Compound & Space group & Case & experiment & Functional & Remark & Result \\
\hline
SrPtAs & Fdd2 & - & SrPtAs (P63/mmc): band gap = 0 eV (a metal, no gap) & optB88-vdW & - & theoretical band gap 0.00 eV \\
Zr2MoPd & P4/mmm & on the lattice of Ti2MoPd & - & HSE06 & without LO-TO splitting & highest zone-center phonon frequency 287 cm-1 \\
Au-Al compound AuAl & P6$_3$/mmc & keeping the AuSn lattice & - & LAK & - & density of states within about 0.2 eV of the Fermi level 0.513 states/eV per atom; mean Fermi velocity 8.707 10⁵ m/s \\
Sc$_5$InN$_6$ (scandium indium nitride) & P2/m & - & - & PBEsol & - & hole mass (harmonic mean over directions) 0.426 m_e; shear modulus (Hill average) 145.7 GPa; Young's modulus (Hill average) 354.0 GPa; Poisson's ratio (Hill average) 0.215; longitudinal speed of sound in a polycrystal 8.827 km/s \\
SbB3O6 & C2 & - & - & r2SCAN & - & transverse speed of sound in a polycrystal 3.281 km/s; elastic Debye temperature 486.0 K \\
Ag$_2$WSe$_4$ (silver tungsten selenide) & I$\bar{4}$2m & - & - & rVV10 & without LO-TO splitting & highest zone-center phonon frequency 269 cm-1 \\
CdS & R3m & +2.25% biaxial strain in the (0001) plane, other dimensions held & - & HSE06 & - & mean distance to the nearest neighbour 2.583 Å; shortest distance from S to its first shell of neighbours 2.583 Å; longest distance from S to its first shell of neighbours 2.591 Å \\
Ge$_3$C & P$\bar{4}$m2 & - & - & r2SCAN & - & formation energy 0.52 eV/atom \\
CsCl-type RuAl & - & -4.5% uniaxial strain parallel to [111] & - & rev-vdW-DF2 & - & lowest optical phonon at the zone centre (negative if imaginary) 293.0 cm⁻¹ \\
Zn$_3$SnS$_2$Se$_2$ & Cmmm & - & - & r2SCAN+SOC & - & volume 19.5 Å³/atom \\
MgCd2Se3 & P63mc & - & - & HSE06 & - & theoretical band gap 2.05 eV \\
cubic KTaO$_3$ & - & under +1.2% shear between [001] and [110] & unstrained KTaO3 (cubic perovskite, Pm-3m): highest zone-centre phonon = 838 cm⁻¹ (232 K, infrared reflectance) & r2SCAN & without LO-TO splitting & highest zone-center phonon frequency 536 cm-1 \\
Rh$_3$AsP & I2$_1$2$_1$2$_1$ & +2.4% biaxial strain parallel to (100) & - & PET-OMat-S (machine-learned potential) & - & volume 15.3 Å³/atom \\
BeO (beryllium oxide) & I4/m & - & BeO (bromellite, P63mc): highest zone-centre phonon = 1097 cm⁻¹ (Raman) & r2SCAN & without LO-TO splitting & highest zone-center phonon frequency 1058 cm-1 \\
Sc$_2$CF$_2$ & R$\bar{3}$m & - & - & r2SCAN+D3(BJ) & - & theoretical smallest direct gap 1.676 eV \\
In$_7$NP$_3$As$_3$ & R3m & - & - & HISS & - & volume 24.7 Å³/atom \\